First-principles data

YZr₂Rh₃ (P4/mmm)
functional: r²SCAN+SOC
calculated band gap: 0.0 eV

PtSeTe (C2/m), shear strain of +2.25% between the [010] and [001] directions
functional: vdW-DF3-opt1
density of states within about 0.2 eV of the Fermi level: 0.383 states/eV per atom

cubic Laves phase NbCo₂, uniaxial strain ε = +3% along [111]
functional: LDA
volume: 12 Å³/atom
measured: unstrained NbCo2 (Fd-3m): volume = 12.95 Å³/atom (diffraction)

Mg₃Ir₂RuIn₃ (P6̄2m)
functional: SevenNet-l3i5 (machine-learned potential)
elastic constant C44: 28.76 GPa
Poisson's ratio (Hill average): 0.364
longitudinal speed of sound in a polycrystal: 4.099 km/s
transverse speed of sound in a polycrystal: 1.897 km/s
elastic Debye temperature: 243.8 K

In2SnSb (R3m)
functional: MACE-MPA-0 (machine-learned potential)
shear modulus (Hill average): 8.13 GPa
Young's modulus (Hill average): 22.47 GPa
elastic constant C11: 38.55 GPa
elastic constant C12: 23.40 GPa
elastic constant C13: 30.78 GPa
elastic constant C33: 47.14 GPa

Pb₂Sn₂TeS₂Se (Cm)
functional: r2SCAN
volume: 29 Å³/atom

RhAsSe (Pca2₁)
functional: PET-MAD-S 1.6 (machine-learned potential)
shear modulus (Hill average): 83.79 GPa
Young's modulus (Hill average): 208.3 GPa
Poisson's ratio (Hill average): 0.243
longitudinal speed of sound in a polycrystal: 5.543 km/s
transverse speed of sound in a polycrystal: 3.231 km/s
elastic Debye temperature: 409.4 K

RaMgPH (P3m1)
functional: HSE06
lowest optical phonon at the zone centre (negative if imaginary): 118.8 cm⁻¹

lutetium pyrogermanate (C2/m)
functional: mBEEF
volume: 14 Å³/atom
measured: Lu2Ge2O7 (P41212): volume = 12.57 Å³/atom (diffraction)

MoCo₂ (Immm), +1% isotropic strain within the (001) plane
functional: r2SCAN
remark: without LO-TO splitting
highest zone-center phonon: 254 cm-1

Ba2WO5 (Pnma), +2.4% uniaxial strain along [100]
functional: PBEsol
remark: without LO-TO splitting
highest zone-center phonon: 826 cm-1

chalcopyrite AGSe
functional: r²SCAN+D3(BJ)
volume: 25 Å³/atom
measured: volume = 24.26 Å³/atom (diffraction)